Calculated properties

Cs2RuI6 [Fm-3m]; r2SCAN meta-GGA; net magnetic moment μ: 0.22 μB per atom
Mn3Ni5 [Cmmm]; r2SCAN meta-GGA; net magnetic moment μ: 1.79 μB per atom
Al2CoO8Se [Cmmm, No. 65]; LAK; net magnetic moment μ: 0.08 μB per atom
MgMn3SSeTe2 [Cm, No. 8]; BLYP; net magnetic moment μ: 1.88 μB per atom
IrNb2O8Ru [Imm2, No. 44], +0.5% (001) biaxial strain; TM; net magnetic moment μ: 0.08 μB per atom
TiTaO4 [P2/c]; LAK; net magnetic moment μ: 0.17 μB per atom
L10 CoPt [P4/mmm, No. 123]; rSCAN; net magnetic moment μ: 1.26 μB per atom; vs observed: net moment = 1.2 μB/atom
MnRuZnGa [F-43m], spins parallel; BEEF-vdW; net magnetic moment μ: 0.83 μB per atom
BiNiPt6 [P4/mmm, No. 123]; DFT-LDA; net magnetic moment μ: 0.14 μB per atom
Mn3O6W [R-3, No. 148], -0.5% [11-20] uniaxial strain; TASK (remark: not the ground state); net magnetic moment μ: 1.50 μB per atom
Ga4V [Im-3m, No. 229]; TM; net magnetic moment μ: 0.13 μB per atom
BiMn2Na3O6 [C2, No. 5]; rMS-RPBEl; net magnetic moment μ: 0.00 μB per atom